First-principles data

ScSnSbTe4 (R3m, #160), uniaxially strained by +2% along [0001]
functional: rVV10
strain energy Es: 1.718 meV/atom
uniaxial tensile stress (negative in compression): 0.829 GPa

B-vanadium pentoxide (C2/c, #15), (010) in-plane biaxial strain of +3%
functional: PBEsol
strain energy Es: 14.50 meV/atom
avg. in-plane stress (+ = tension): 7.409 GPa

TaNb2MoP4 (P3m1)
functional: HISS
atomic volume: 15.1 Å^3/atom

NbMoSSe3 (P3m1, #156)
functional: rVV10
average DOS within approximately ±0.2 eV of the Fermi level: 0.498 states/eV per atom
modulus of rigidity (Hill average): 25.41 GPa
VRH Young's modulus: 65.14 GPa
elastic modulus C11: 151.6 GPa
elastic modulus C12: 48.34 GPa
elastic modulus C13: 13.34 GPa

Lu2PdAg (P4/mmm, #123)
functional: PBEsol
lowest Γ-point phonon frequency excluding acoustic modes (imaginary reported as negative): 70.39 cm⁻¹

InGa2PBi2 (I-4m2, #119)
functional: r2SCAN
E_f: -0.06 eV atom⁻¹

Ag2HgSiSTe3 (Cm, #8)
functional: rev-vdW-DF2
modulus of rigidity (Hill average): 10.19 GPa
VRH Young's modulus: 27.52 GPa
Poisson's ratio (Voigt–Reuss–Hill average): 0.351
aggregate compressional wave velocity VP: 2.718 km/s
aggregate shear-wave velocity VS: 1.304 km/s

barium trisulfide (P-42_1m, #113), (001) in-plane biaxial strain of +1.5%
functional: PBEsol
atomic volume: 24.2 Å^3/atom
measured: unstrained BaS3 (P21212): volume = 24.16 Å³/atom (diffraction)

CaLaS2 (P4/mmm, #123)
functional: WC
average DOS within approximately ±0.2 eV of the Fermi level: 0.325 states/eV per atom
average Fermi velocity: 6.924 10⁵ m/s

FeAu2Rh (I-4m2, #119), under 4 GPa
functional: r²SCAN+rVV10
atomic volume: 14.9 Å^3/atom

dicopper tin trisulfide (Imm2, #44), (001) in-plane biaxial strain of -2%
functional: r2SCAN
atomic volume: 19.7 Å^3/atom
measured: unstrained Cu2SnS3 (Cc): volume = 20.06 Å³/atom (293 K, diffraction)

RhPSe (P213), at 10 GPa
functional: PET-OMat-S (machine-learned potential)
remark: without LO-TO splitting
ω_max(Γ): 419 cm⁻¹

L21 Co2FeAl
functional: HSE06
remark: without LO-TO splitting
ω_max(Γ): 350 cm⁻¹

OsGe (P2_13, #198)
functional: PBEsol
atomic volume: 14.5 Å^3/atom

Sr2GaNbO6 (I4/m)
functional: HSE06
remark: doubtful: it includes the strain energy of another functional's geometry
E_f: -2.84 eV atom⁻¹

Cd2SSe (I4_1/amd, #141), (001) in-plane biaxial strain of -1.5%
functional: HSE06
computed minimum direct energy gap: 1.553 eV
strain energy Es: 4.309 meV/atom
avg. in-plane stress (+ = tension): -2.206 GPa